Computed values

| crystal | symmetry | case | method | remark | result | measured |
|---|---|---|---|---|---|---|
| SrCaRu2P2 | Imma | - | PBEsol | - | incompressibility 42 GPa | - |
| Be2SnGeAs4 | I-4 | (001) in-plane biaxial strain of +2%, no out-of-plane cell relaxation | mBEEF | - | strain-induced change in total energy 8.551 meV per atom; direction-averaged in-plane stress σ_ip (positive for tension) 3.209 GPa | - |
| GaBP2 | Cm | - | PBEsol | - | Vickers hardness (empirical model) 12.41 GPa; polycrystalline longitudinal elastic wave velocity v_l 7.660 km s⁻¹; transverse wave speed c_T in a polycrystalline solid 4.634 km s⁻¹; Debye characteristic temperature from elastic data 612.2 K | - |
| inverse perovskite La3InO | - | - | HSE06 | - | average DOS within approximately ±0.2 eV of the Fermi level 0.405 states/eV per atom; shear modulus (VRH average) 42.63 GPa; E_VRH 106.5 GPa; elastic constant C11 128.7 GPa; elastic constant C12 41.81 GPa; elastic constant C44 42.10 GPa | - |
| Sc3AlN4 | Amm2 | - | optPBE-vdW | doubtful: the cell and its end members may not have kept one structure | AlN–ScN mixing energy (P42/mnm endmembers as reference) 66.80 meV per atom | - |
| Zr4PtAu | P4/mmm | - | PET-OMat-S (machine-learned potential) | - | highest Gamma-point phonon wavenumber of the calculated cell 217.3 cm^-1 | - |
| CaCdSn2P4 | I-4 | - | r2SCAN | doubtful | orientationally averaged electronic relative permittivity ε_r,∞ 9.006; n_∞ (orientational average) 3.001 | - |
| Hf2CO | P4/mmm | - | HSE06 | - | average DOS within approximately ±0.2 eV of the Fermi level 0.291 states/eV per atom; avg. Fermi velocity v_F 9.110 10⁵ m/s; shear modulus (VRH average) 152.0 GPa; E_VRH 379.1 GPa; elastic constant C11 429.2 GPa; elastic constant C12 216.5 GPa | - |
| Li2WOF5 | Cm | - | r2SCAN | - | d_avg (W site to first-shell neighbours) 1.715 angstrom | - |
| La3Y3Hg3Mg2Al | Imm2 | - | r2SCAN | - | volumetric mass density 6.727 g/cc; average distance from each atom to its closest neighbor 3.195 angstrom; unit-cell parameter a 5.344 angstrom; b-axis lattice constant 16.52 angstrom; cell length c 7.609 angstrom; mean distance d_avg of the 14 nearest atoms from the Hg site 3.550 angstrom | - |
| Mg2SnGeN4 | Pmn21 | uniaxially strained by -1% along [100] | r2SCAN | - | theoretical minimum direct band gap 1.964 eV | - |
| Ca2PtSe | R-3m | - | PBEsol | - | minimum optical phonon frequency ω_min at the Γ point (imaginary modes negative) 89.53 cm^-1 | - |
| BaSrCaF6 | Imm2 | - | PET-MAD-S 1.6 (machine-learned potential) | - | atomic volume 16.4 Å3/atom | - |
| Nb4Ru | Fmmm | - | r2SCAN+rVV10 | - | theoretical E_g 0.00 eV | - |
| MgTl2SiSe4 | I-42m | - | HSE06 | - | formation energy from the elements -0.75 eV atom⁻¹ | - |
| In3AlAs4 | P3m1 | - | r2SCAN | - | formation energy from the elements -0.43 eV atom⁻¹ | - |
| CoPt3 | Pm-3m | +2.4% shear strain between [110] and [001] | r2SCAN | - | magnetization M 0.77 μB/atom | unstrained Co0.25Pt0.75 (Pm-3m): saturation moment per atom 0.7 μB |
| SrZn2Cl4F2 | C2/m | - | DD-RSH-CAM | - | theoretical E_g 7.81 eV | - |
| Ga2AlAs3 | P3m1 | - | PET-MAD-S 1.6+D3(BJ) (machine-learned potential) | - | orientation-averaged phonon thermal conductivity at 300 K 35.50 W/(m·K); lattice thermal conductivity perpendicular to the c axis at 300 K 38.09 W/(m·K); c-axis component of the lattice thermal conductivity tensor at 300 K 30.32 W/(m·K); mean phonon thermal conductivity κ_ph at 300 K, excluding phonon-isotope scattering 36.06 W/(m·K) | - |
| La4O | Pm-3m | -2.4% biaxial strain parallel to (110) | HSE06 | - | average DOS within approximately ±0.2 eV of the Fermi level 0.931 states/eV per atom; strain-induced change in total energy 9.242 meV per atom; direction-averaged in-plane stress σ_ip (positive for tension) -2.254 GPa | - |
| AlIn2GaO4F4 | Cm | - | r2SCAN | - | static relative permittivity 9.9 | - |
| antiperovskite Sr3SnO | Pm-3m | uniaxially strained by +0.8% along [001] | r2SCAN | - | minimum optical phonon frequency ω_min at the Γ point (imaginary modes negative) 83.56 cm^-1 | - |
| Ba2HfZrN4 | I-4 | - | OFR2 | doubtful | average electron effective mass 0.39 m_0 | - |
| Rb2YScS4 | P2/m | - | PBEsol | - | static relative permittivity 13.9 | - |
| LuCu4In | F-43m | - | HISS | without LO-TO splitting | highest-frequency Γ mode without LO–TO splitting 272 cm^-1 | - |
| CsLiZnSe2 | I-4m2 | - | LDA | - | orientationally averaged electronic relative permittivity ε_r,∞ 5.377; n_∞ (orientational average) 2.319; optical anisotropy Δn (n_e − n_o) -0.185 | - |
| YCuS2 | P2/m | - | PBEsol | doubtful | orientationally averaged electronic relative permittivity ε_r,∞ 8.950; n_∞ (orientational average) 2.992 | - |
| Rh3Mg2In | P4/mmm | - | r2SCAN | - | average DOS within approximately ±0.2 eV of the Fermi level 0.395 states/eV per atom; ħω_p (directional average) 5.939 eV; in-plane Drude plasma frequency 6.155 eV; ω_p ∥ c 5.484 eV; ρ × λ (directional average) 10.46 10⁻¹⁶ Ω m²; resistivity–mean free path product in the basal plane 9.616 10⁻¹⁶ Ω m² | - |
| La2Y2TeSe3At4 | Cm | - | SCAN+rVV10 | - | atomic volume 37.9 Å3/atom | - |
| Mg6SnPbNF | F-43m | - | HSE06 | - | atomic volume 17.6 Å3/atom | - |
| ZnGa2SnO6 | P-3m1 | - | r2SCAN+D3(BJ) | - | volumetric mass density 6.019 g/cc; average distance from each atom to its closest neighbor 1.926 angstrom; unit-cell parameter a 3.141 angstrom; cell length c 13.55 angstrom; mean distance d_avg of the 6 nearest atoms from the Sn site 2.071 angstrom | - |
| Sn5PbSiO8 | Imm2 | - | r2SCAN | - | formation energy from the elements -1.67 eV atom⁻¹ | - |